Simulation summary

compound; symmetry; experiment; theory; result
Ca6Zn16N; Im-3m; -; r2SCAN; "reflectance at a wavelength of 450 nm 68 %; reflectance at a wavelength of 550 nm 67 %; reflectance at a wavelength of 633 nm 68 %; reflectance at a wavelength of 650 nm 70 %"
MgRuSi; P4/nmm; -; r2SCAN; "reflectance at a wavelength of 450 nm 46 %; reflectance at a wavelength of 550 nm 54 %; reflectance at a wavelength of 633 nm 52 %; reflectance at a wavelength of 650 nm 52 %"
B2 RbBr; -; RbBr (Fm-3m): volume = 40.65 Å³/atom (diffraction); r2SCAN+rVV10; V/N 33.9 Å3/atom
GeF4; I-43m; -; HSE06; "calculated direct gap E_g^dir 8.26 eV; bandgap calculated with spin–orbit coupling (SOC) 7.93 eV"
orthorhombic AlSc3O6; Cmc2_1; -; r2SCAN; "ratio of bulk to shear moduli (K/G) 2.33; longitudinal elastic wave velocity (v_l) 8.39 km s⁻¹; transverse speed of sound 4.39 km s⁻¹; v_m 4.91 km s⁻¹; Debye characteristic temperature 659 K; minimum phonon thermal conductivity 1.9 W/mK"
orthorhombic MgBiBa2Se5; Cmc2_1; -; r2SCAN+rVV10; "plasma frequency 1.41 eV; root-mean-square Fermi velocity 1.97 ×10⁵ m/s; ρ_0 × λ 53.3 ×10⁻¹⁶ Ω m²; minimum plasma frequency 0.96 eV; maximum Drude plasma frequency 1.81 eV; figure of merit ρλ along the optimal transport axis 36.0 ×10⁻¹⁶ Ω m²"
triclinic VIn2MgO6; P1; -; r2SCAN+U; formation enthalpy -2.28 eV atom⁻¹
tetragonal CsBrCl; I4/mmm; -; r2SCAN+rVV10; formation enthalpy -1.57 eV atom⁻¹
Co3SnTe5; P2/m; -; r2SCAN; "average Bader volume per Co atom 12.9 Å^3; average Bader volume per Sn atom 22.7 Å^3; average Bader volume per Te atom 26.5 Å^3"
Rb3LiNp2Se6; C2/m; -; r2SCAN+rVV10 shifted to the HSE06 gap; "refractive index n for 589 nm light polarised normal to (001) 2.28; n (λ = 589 nm, E at 28° to b) 2.53; refractive index at 589 nm in a direction 28° from the a axis 2.56"
tetragonal Hf3Ba4S10; I4/mmm; -; r2SCAN+SOC; "SOC-induced valence-band spin splitting 0.00 meV; valence-band spin-splitting strength α_v 0.00 eV Å; conduction-electron spin splitting 0.00 meV; spin-splitting coefficient α_CB 0.00 eV Å"
CaHoCuS3; Cmcm; -; r2SCAN; "electron density-of-states effective mass 0.85 m_0; N_C (300 K) 2e+19 cm⁻³; energy difference between the first and second conduction bands 0.39 eV; hole effective mass 1.2 m_0; hole DOS mass m_dh 1.7 m_0; N_V (300 K) 5.5e+19 cm⁻³"
monoclinic Sn3Au2Ca; C2/m; -; r2SCAN; V/N 24.4 Å3/atom
orthorhombic PdSe8Cl2; Pbca; -; HSE06; calculated band-gap energy 2.21 eV
monoclinic Cu6BaTe6S; P2; -; HSE06; "calculated direct gap E_g^dir 0.30 eV; bandgap calculated with spin–orbit coupling (SOC) 0.24 eV; calculated SOC-corrected minimum direct gap 0.32 eV"
monoclinic AgSrBrCl2; P2_1/m; -; HSE06; calculated band-gap energy 4.24 eV